Experimentally, AlN (F-43m) has a smallest direct gap of 5.93 eV (film, spectroscopic ellipsometry).
Q: What does PBEsol+D3 give for AlN (P6₃/mmc, #194)?
A: The calculated min. direct gap is 5.151 eV.

Q: What does GGA-PBEsol give for ZnSnAl4O8 (C2/m)?
A: The volume per atom is 10.6 Å³/atom.

Measurements on unstrained Ag2Se (P212121) find a band gap of 0.2 eV (polycrystal).
Task: estimate the r²SCAN result for Ag₂Se (Fm3̄m, #225) ((001) biaxial strain, ε = -1.2%).
Answer: calculated band gap Eg 0.00 eV

Q: What does PBE+D3(BJ) give for Ga₈Te₂Se₃S₃ (P3m1, #156)?
A: The calculated band gap Eg is 0.28 eV.

Experimentally, YAlO3 (Pnma) has a bulk modulus of 192 GPa (isothermal equation of state from diffraction to 8.8 GPa).
Task: estimate the GGA-PBE result for YAlO₃ (R32, #155).
Answer: B0 171 GPa

Task: estimate the r²SCAN+D3(BJ) result for AlB₂P₃ (P3̄m1, #164).
Answer: volume per atom 16.0 Å³/atom

Task: estimate the GGA-PBE result for YInB₂N₄ (Cm, #8).
Answer: B0 84 GPa

Task: estimate the LDA result for Ga₂TeS (R3̄m, #166) ((101̄0) biaxial strain, ε = +1%).
Answer: near-Fermi-level density of states (DOS, window half-width ≈ 0.2 eV) 0.444 states/eV per atom, average Fermi velocity 8.142 10⁵ m/s, ΔE vs. the undeformed cell 1.445 meV per atom and half-trace of the in-plane stress tensor (compression negative) 0.992 GPa